{"compound": "chromium diphosphide (CrP2)", "space_group": "C2/m, no. 12", "system": "(100) slab, 7.1-Å-thick slab", "method": "r²SCAN", "mean distance to the nearest neighbour [Å]": 2.307, "distance between the film's outermost nuclei [Å]": 5.316, "shortest distance between two atoms [Å]": 2.262}
{"compound": "TlSe-type InKS2 (101)", "space_group": "I4/mcm, no. 140", "system": "12.6-Å-thick slab", "method": "PBEsol+D3", "electron affinity [eV]": 2.45}
{"compound": "Al2MgPt4Y (11-20)", "space_group": "R-3m, no. 166", "system": "6.4-Å-thick slab", "method": "GGA-PBEsol", "surface energy [J/m2]": 1.51}
{"compound": "Au4InSb", "space_group": "P2/c, no. 13", "system": "neutral In on the Sb site (In_Sb), 24-atom cell, μ_i = μ_i(pure element)", "method": "r²SCAN", "defect formation energy [eV]": -0.71}
{"compound": "Mn3Fe3Ga2", "space_group": "Pmmm", "method": "PBEsol+DMFT", "largest lasting moment of a d shell in the paramagnet [μB]": 2.213, "largest instantaneous moment of a d shell [μB]": 2.801}
{"compound": "UPbO4", "space_group": "Pbcm", "system": "Ga substituting for Pb, 1 in 4", "method": "LDA+U", "remark": "doubtful", "calculated widest gap near the Fermi level [eV]": 1.439}
{"compound": "silicon dioxide (SiO2)", "space_group": "P1, no. 1", "system": "C at the O position (C_O) (site 3 of 8), on 1 of 32 sublattice sites", "method": "DFT-LDA", "calculated widest gap near the Fermi level [eV]": 3.239, "calculated gap between filled and empty levels [eV]": 1.734, "expt.": "SiO2 (P3221): optical gap = 8.5 eV (the onset of absorption, not the exciton's peak, at 80 K, by optical absorption, on a single crystal)"}
{"compound": "RhPt8Al2", "space_group": "C2/m", "system": "(100) surface, 13.3 Å film", "method": "GGA-PBEsol", "work function [eV]": 4.91}
{"compound": "Ti2TaNbCo12", "space_group": "P4/mmm", "system": "neutral Nb-on-Ti antisite, 32-atom cell, from the pure elements", "method": "PET-OMat-S (machine-learned potential)", "defect formation energy [eV]": 0.50}
{"compound": "LiNbO2", "space_group": "P63/mmc", "method": "HSE", "lattice constant a [Å]": 2.891, "lattice constant c [Å]": 10.41, "expt.": "a = 2.9, c = 10.46 Å (experimental value quoted from earlier work)"}
{"compound": "Al9Mn3Si", "space_group": "P63/mmc, no. 194", "system": "Mo at the Mn position (Mo_Mn), on 1 of 6 sublattice sites", "method": "PET-OMat-S (machine-learned potential)", "substitution energy [eV]": 0.64}
{"compound": "SrLa2", "space_group": "P-3m1", "system": "(10-10) surface, 13.1 Å film", "method": "HSE", "calculated band gap [eV]": 0.00}